Computed values

CsUCuSe3 in Cmcm by PBEsol => N(E) within ~0.4 eV of E_F 0.997 states/eV per atom, degree of spin polarisation around E_F 98.39 %, highest spin moment of any atom 1.875 μB
AuCuIn in I4mm, Ni on the Cu site (Ni_{Cu}), 1 out of 9 by r2SCAN => unit cell dimension a 3.425 Å, cell parameter along the c axis 8.654 Å, average distance from the dopant site to its 10 nearest neighbors 2.821 Å, lattice volume change on a per-atom basis -0.705 %
CaNi4O8 in R-3m, B substituting for O (site 1 of 2), 1 in 16 by PBEsol (remark: doubtful: the moment doesn't fit the electron count, so bands are partly filled on this k-mesh) => N(E) within ~0.4 eV of E_F 0.537 states/eV per atom, degree of spin polarisation around E_F 17.21 %, total spin magnetic moment of the cell 8.361 μB, highest spin moment of any atom 1.546 μB
Y2Ga2Se in R-3m, (11-20) surface, 4.1 Å film by PBEsol => N(E) within ~0.2 eV of E_F 0.815 states/eV per atom
Mg₇Al in I4/mmm, neutral Mg self-interstitial (Mgᵢ), 40-atom host supercell by r2SCAN => maximum host-atom displacement 2.695 Å
LaMn2B2 in Fmmm by r2SCAN => net spin moment 0.79 μB/atom
Sc₂AgGa in Fm3̄m, neutral Sc-on-Ga antisite (Sc_{Ga}), 32-atom host supercell, chemical potentials taken from the elemental phases by r2SCAN => E_f 2.89 eV
YZr₄N₄(001) surface in I4/m, film 9.1 angstroms in thickness by HISS => N(E) within ~0.2 eV of E_F 0.407 states/eV per atom
CaPuO4 in R-3m by PBEsol (remark: doubtful) => N(E) within ~0.2 eV of E_F 0.855 states/eV per atom, degree of spin polarisation around E_F 100 %
In₄SSe₂Te₃ in Cm, Sb on the Te site (Sb_{Te}) (site 1 of 3), 1 out of 9 by rVV10 => substitutional energy 0.84 eV
SrMg2Au in Cmcm, La substituting for Sr, 1 in 8 by PET-MAD-S 1.6 (machine-learned potential) => substitutional energy -0.10 eV
LaGa₃Al(100) surface in I4mm, film 4.5 angstroms in thickness by HSEsol (remark: doubtful: it includes the strain energy of another functional's geometry) => surface energy γ 0.94 J m-2
Sc₅RuAu₄ in P4/mmm by SevenNet-l3i5 (machine-learned potential) => ΔH_f -0.80 eV per atom
TmZnSn₂ in P4/nmm by HISS => N(E) within ~0.2 eV of E_F 0.352 states/eV per atom, degree of spin polarisation around E_F -3.49 %, highest spin moment of any atom 1.067 μB
Sr₂Pd₄Zn₅ in Fmmm, Mg on the Zn site (Mg_{Zn}) (site 3 of 3), 1 out of 15 by r2SCAN => substitutional energy 0.33 eV
BaAg₃Te₃ in R3̄ by vdW-DF2 => N(E) within ~0.4 eV of E_F 0.605 states/eV per atom
Zr₂Pt₂GaSb in I4̄2d by r2SCAN => unit cell dimension a 6.293 Å, cell parameter along the c axis 12.56 Å, theoretical density 10.20 g/cm3, average nearest-neighbor distance ⟨d_NN⟩ 2.684 Å, shortest interatomic distance 2.664 Å
Hf5Te4 in I4/m, Sn substituting for Hf (13-fold site), 1 in 15 by HSE06 => substitutional energy 2.01 eV
ScZn₂SbO₆ in R3 by evGW0@r²SCAN => calculated largest spacing between adjacent energy levels near the Fermi level 5.013 eV, calculated gap between the highest occupied and lowest unoccupied levels 5.013 eV
Hg₂GeTe₄ in Fmm2 by HSE06 => volume per atom 35.2 A^3/atom
YAu₂ in I4/mmm by vdW-DF3-opt2 => ΔH_f -0.91 eV per atom; vs expt.: formation enthalpy = -253.8 kJ/mol (high-temperature direct synthesis calorimetry)
Ta₃Ti₂WRu₆ in Imm2 by PET-OMat-S (machine-learned potential) => shear sound speed (polycrystalline) 2.684 km s⁻¹, Debye characteristic temperature from elastic data 359.9 K
Pd₃In₂Sb in Cmcm by LDA => calculated band gap 0.00 eV
InGaAl₂O₆ in C2/c by PBEsol => volume per atom 11.6 A^3/atom